DFT-PBEsol predicts that cubic RbKZnTe [F-43m] (cell parameters taken from RbKHgTe) has a harmonic average of the effective mass of holes over crystal directions of 0.524 mₑ, a VRH shear modulus G of 8.65 GPa, a Hill Young's modulus E_H of 21.69 GPa, an elastic tensor component C11 of 22.01 GPa and an elastic tensor component C12 of 10.97 GPa. AM05 predicts that monoclinic Sc₂GeO₅ [C2/c] (+2% [010] uniaxial strain) (remark: doubtful) has a harmonic average of the effective mass of holes over crystal directions of 2.678 mₑ. DFT (r2SCAN) gives trigonal Cd₂SSe [P3m1] ([11-20]–[1-100] shear strain: +3.38%) a harmonic average of the effective mass of holes over crystal directions of 0.347 mₑ, a strain energy of 1.478 meV/atom and a shear stress τ of 0.511 GPa. DFT (r2SCAN) predicts that MgPb3Se2Te2 [Cmm2] has a median photon energy of the optical transitions of 2.978 eV. r2SCANh gives monoclinic NaTaI₆ [C2/m] (biaxially strained by -2% in the (010) plane) a calculated energy gap of 1.75 eV. OFR2 gives trigonal zinc hexafluorotitanate [P-31c] a cell volume per atom of 12.1 Å3/atom. mBEEF gives hexagonal NiWSb₂ [P6₃/mmc] a cell volume per atom of 18.1 Å3/atom. hybrid DFT (HSE06) gives trigonal Nb₃CrAl₂C₂ [P3m1] a DOS near E_F (about ±0.2 eV) of 0.303 states/eV per atom, a VRH shear modulus G of 123.1 GPa, a Hill Young's modulus E_H of 304.0 GPa, an elastic tensor component C11 of 334.1 GPa, an elastic tensor component C12 of 105.3 GPa and an elastic tensor component C13 of 133.2 GPa. hybrid DFT (HSE06) gives tetragonal Ru₄Zn₃Sn [I4/mmm] a cell volume per atom of 14.1 Å3/atom. DFT (r2SCAN) gives monoclinic Na₃SbCo₂O₆ [C2/m] (ferromagnetic alignment) a net magnetization of 0.50 μB per atom. evGW@r2SCAN predicts that Al5InP2As4 [P3m1] (+2% uniaxial strain along [1-100]) has a calculated energy gap of 1.30 eV. rVV10 gives orthorhombic MnPt₂Al [Cmmm] (biaxially strained by +1% in the (010) plane) (remark: not the ground state) a cell volume per atom of 15.2 Å3/atom. SevenNet-l3i5 (machine-learned potential) gives BaSr3Ca4Bi4S2 [Amm2] a cell volume per atom of 34.4 Å3/atom. r2SCAN+D3(BJ) gives A7 P [R-3m] (-3% biaxial strain in the (0001) plane, other dimensions held) an average nearest-neighbour interatomic distance of 2.255 angstrom, a shortest center-to-vertex distance in the P coordination polyhedron of 2.255 angstrom and a longest P–X distance (X = first-shell neighbor) of 2.255 angstrom. DFT (LDA) gives Nb₂SC MAX phase (remark: doubtful: it includes the strain energy of another functional's geometry) a formation energy of -1.03 eV per atom. DFT (r2SCAN) predicts that monoclinic In₂PAs [Pm] (biaxially strained by +1.6% in the (001) plane) has a cell volume per atom of 27.7 Å3/atom. DFT (LDA) predicts that orthorhombic AlGeNO₂ [Imma] (cell parameters taken from ScGeNO₂) has a calculated energy gap of 0.00 eV. BLYP predicts that orthorhombic Sr₂InBi₅ [Cmmm] has a cell volume per atom of 35.7 Å3/atom. hybrid DFT (HSE06) gives orthorhombic BeHgCuS₃ [Imm2] (remark: doubtful: it includes the strain energy of another functional's geometry) a formation energy of -0.40 eV per atom. MACE-MPA-0 (machine-learned potential) gives tetragonal Co₈Ru [I4/mmm] an elastic tensor component C44 of 141.6 GPa, a Voigt-Reuss-Hill Poisson ratio ν_VRH of 0.276, a polycrystalline longitudinal sound velocity of 6.062 km s⁻¹, a S-wave velocity of the polycrystalline material of 3.374 km s⁻¹ and a Debye temperature from elastic wave velocities of 498.4 K. DFT-PBEsol gives rhombohedral Cs₄CdAs₂ [R-3m] a compression modulus of 13 GPa. DFT-PBEsol gives LaYbH2O4 [Pm] (-2.4% biaxial strain in the (100) plane) an absorption edge at α = 10 μm⁻¹ of 4.990 eV, a reflectance R at λ = 589 nm of 12.23 %, a refractive index at 589 nm of 2.075, an extinction coefficient at 589 nm of 0.000, a refractive index at 193 nm of 2.405 and an extinction coefficient at 193 nm of 0.879. hybrid DFT (HSE06) gives CaMg2NiSe4 [Fmmm] a net magnetization of 0.00 μB per atom. MEAM (force field) gives monoclinic Pd₇Al₃ [C2/m] (biaxially strained by -0.8% in the (010) plane) a strain energy of 1.129 meV/atom and a half-trace of the in-plane stress tensor (compression negative) of -1.681 GPa. DFT-PBEsol predicts that monoclinic FePt₃Ni₈ [P2/m] has a shortest center-to-vertex distance in the Pt coordination polyhedron of 2.540 angstrom and a longest Pt–X distance (X = first-shell neighbor) of 2.556 angstrom. HSE06+D3 gives tetragonal Bi₂OS₂ [P4/nmm] (pressurized to 8 GPa) a lattice constant a of 3.855 angstrom, a unit-cell parameter c of 13.15 angstrom, a crystallographic density D_x of 8.463 g cm⁻³, an average nearest-neighbour interatomic distance of 2.443 angstrom, a shortest center-to-vertex distance in the S coordination polyhedron of 2.443 angstrom and a longest S–X distance (X = first-shell neighbor) of 2.733 angstrom. As measured, Bi2OS2 (tetragonal layered, CeOBiS2 type, P4/nmm) at ambient pressure has a = 3.961, c = 13.802 Å (300 K, synchrotron powder XRD). DFT (r2SCAN) predicts that monoclinic Li₂Au₂SeS [C2/m] (biaxially strained by +0.5% in the (010) plane) has a calculated smallest valence-to-conduction band gap at the same k-point of 1.781 eV. HSE06@PBE gives orthorhombic HfZrO₂Se₂ [Pmm2] (pressurized to 5 GPa) a calculated energy gap of 1.79 eV. DFT (LDA) gives Ru2CuAl [P4/mmm] (remark: doubtful) a ⟨v_F⟩ of 4.003 10⁵ m/s. DFT-PBEsol predicts that hexagonal BaCo₂Ge [P6₃/mmc] has a DOS near E_F (about ±0.2 eV) of 1.304 states/eV per atom, a degree of spin polarisation around E_F of -38.17 % and a maximum site-projected spin moment of 1.239 Bohr magnetons. hybrid DFT (HSE06) gives V2Se3 [P-31c] (on the lattice of Cr2Se3) a maximum site-projected spin moment of 2.052 Bohr magnetons. RS-DDH predicts that C16H28N2O2Zn [C2] (remark: doubtful: the k-mesh, or the interpolation on it, may be too coarse) has a calculated smallest valence-to-conduction band gap at the same k-point of 6.087 eV.